[LAK] GaB4As3PSb (P1, #1), (100)-plane biaxial strain: +1%: computed band gap = 1.40 eV
[WC] Cu5RuAl6 (Cmmm): density of states N(E) averaged over approximately EF ± 0.4 eV = 0.253 states/eV per atom
[r2SCAN meta-GGA] beta-brass (ZnCu) (Pm-3m, #221): V/N = 12.5 Å3/atom [expt.: volume 12.77 Å³/atom (diffraction)]
[GFN1-xTB (tight binding)] ordered Ge1.25Si1.75C (Pm, #6), at p = 15 GPa: density of states N(E) averaged over approximately EF ± 0.4 eV = 0.120 states/eV per atom
[MEAM (force field)] Mn3CoFe6Ni6 (I4mm), +1.5% uniaxial strain along [001]: V/N = 11.6 Å3/atom
[TM] SnAl2Te (I-42d, #122): conduction-band effective mass = 0.36 m_0
[HSE06 hybrid DFT] Ba3SrFe2Se9 (P3m1), at 1.5 GPa (remark: not the ground state): computed band gap = 0.00 eV
[GGA-PBEsol] V2Ti2C3 (R-3m, #166): density of states N(E) averaged over approximately EF ± 0.2 eV = 0.751 states/eV per atom
[PET-OMat-S (machine-learned potential)] ZnNi8 (I4/mmm, #139), under uniaxial strain of +2% in the [110] direction: total energy per atom referenced to zero strain = 1.892 meV atom⁻¹, applied uniaxial stress (σ > 0 for tension) = 2.818 GPa
[Stillinger-Weber (force field)] ZnHg2Te3 (Cmc21) (remark: without LO-TO splitting): top zone-centre optical mode = 261 cm^-1
[LDA (VWN)] Pt7Mn (I4/mmm, #139): density of states N(E) averaged over approximately EF ± 0.2 eV = 1.167 states/eV per atom, spin polarization near the Fermi level = 24.70 %, highest spin magnetic moment among all atomic sites = 3.552 Bohr magnetons
[AM05] Al3CuPtNi (Pmm2, #25), at p = 5 GPa: V/N = 15.3 Å3/atom
[r2SCAN meta-GGA] Ni4NbZr2Si4 (Imm2, #44): computed band gap = 0.00 eV
[r2SCAN meta-GGA] TiRuPt2Si5 (P3m1), +0.75% uniaxial strain along [0001]: computed band gap = 0.00 eV
[rigid-ion Morse (force field)] Sc2Sr2O5 (P4/mmm, #123), (100)-plane biaxial strain: -0.75%: V/N = 14.7 Å3/atom
[PET-OMat-S (machine-learned potential)] WScB2 (Amm2, #38) (remark: without LO-TO splitting): top zone-centre optical mode = 703 cm^-1
[MS2] Bi2AuPt (P-3m1, #164): formation energy per atom = -0.19 eV atom⁻¹
[HSE06@PBE] ordered WS1.5Se0.5 (Cm, #8), (100)-plane biaxial strain: -1.2%: computed minimum vertical band gap = 1.975 eV
[GGA-PBEsol] V2OH2F2 (C2/c, #15), +1.2% shear, axes [010] and [001] (remark: doubtful): mh* (harmonic average over directions) = 4.634 m_0
[GGA-PBEsol] InV3 (P63/mmc, #194): computed band gap = 0.00 eV [expt.: InV3 (phase not stated): band gap 0 eV (a metal, no gap)]
[LDA (VWN)] Cu2Co5Ru (Immm, #71), +3% shear, axes [001] and [100]: magnetization M = 0.98 μ_B/atom
[DFT-LDA] GeF4 (C2/c): V/N = 12.0 Å3/atom [expt.: GeF4 (I-43m): volume 16.50 Å³/atom (diffraction)]
[mBEEF] Ni4ErMg (F-43m, #216): density of states N(E) averaged over approximately EF ± 0.2 eV = 1.545 states/eV per atom, spin polarization near the Fermi level = -79.61 %, highest spin magnetic moment among all atomic sites = 2.424 Bohr magnetons
[r2SCAN+rVV10] WAu2S4 (I-42m, #121): computed band gap = 0.84 eV